MS-B86bl predicts that rhombohedral Ga₄Al₂BP₇ (R3m) has a computed electronic band gap of 1.12 eV.
HSE06 gives rhombohedral CsRb₂Na₃As₂ (R3̄m) a cell volume per atom of 38.5 Å³/atom.
r2SCAN gives monoclinic Sr₂CaSnTe₄ (P2/m) a lattice parameter a of 8.030 Å, a unit-cell parameter b of 4.632 Å, a c of 8.045 Å, a volumetric mass density of 4.968 g cm⁻³, a mean distance to the closest neighbouring atom of 3.251 Å and an interaxial angle β in the conventional cell of 109.4 degrees.
r2SCAN gives beta-Cu2HgI4 (I-42m) (-1.5% uniaxial strain along [001]) a cell volume per atom of 33.2 Å³/atom. When unstrained Cu2HgI4 (I-42m) is measured, the volume is 32.45 Å³/atom (diffraction).
HSE06 gives SiGe (Pmma) a computed electronic band gap of 0.90 eV. When Si0.5Ge0.5 (alloy, amorphous) is measured, the optical gap is 1.45 eV (film, hydrogenated a-Si,Ge:H, about 50 at.% Ge, glow discharge, Tauc plot).
r2SCAN gives CuGa3P2Se2 (P-4m2) an effective mass of electrons of 0.11 m0.
r2SCAN gives monoclinic HfO₂ (P2₁/c) a mean separation ⟨d⟩ between hafnium and its 7 closest neighbors of 2.146 Å.
r2SCAN predicts that ZrPd3 (I4/mmm) (on the lattice of TaPd3) has a basal-plane ρe-ph at 300 K of 8.066 uOhm cm, a phonon contribution to the c-axis resistivity at 300 K of 7.976 uOhm cm, a λep of 0.138 and an electronic MFP λe (T = 300 K) of 21.88 nm.
PBEsol gives orthorhombic HfSi₂GeO₈ (Cmm2) (P = 4.5 GPa) a direction-averaged optical dielectric constant of 4.198 and a n∞ (orientational average) of 2.049.
DD-r²SCANH predicts that tetragonal CaSr₃S₄ (P4/mmm) has a computed smallest valence-to-conduction band gap at the same k-point of 4.282 eV.
HSE06 predicts that trigonal Al₃As₂Sb (P3m1) has a computed electronic band gap of 1.07 eV.
HSE06 predicts that monoclinic In₄HgSeTe₂ (P2/m) (remark: without LO-TO splitting) has an ω_max(Γ) of 121 1/cm.
MACE-MPA-0 (machine-learned potential) gives monoclinic Rb₂HgBr₃Cl (Cm) (remark: without LO-TO splitting) an ω_max(Γ) of 249 1/cm.
PBEsol gives VRuO4 (Cmmm) (on the lattice of TaRuO4) (remark: doubtful) a lowest ω_opt(Γ) (< 0 if imaginary) of -358.1 1/cm.
r2SCAN predicts that orthorhombic SnSi₄C (Imm2) (P = 4 GPa) has a cell volume per atom of 17.9 Å³/atom.
LDA predicts that AgF (I4/mmm) (on the lattice of HgF) has a N(E) within ~0.2 eV of EF of 0.699 states/eV per atom and a mean Fermi velocity ⟨vF⟩ of 1.378 10⁵ m/s.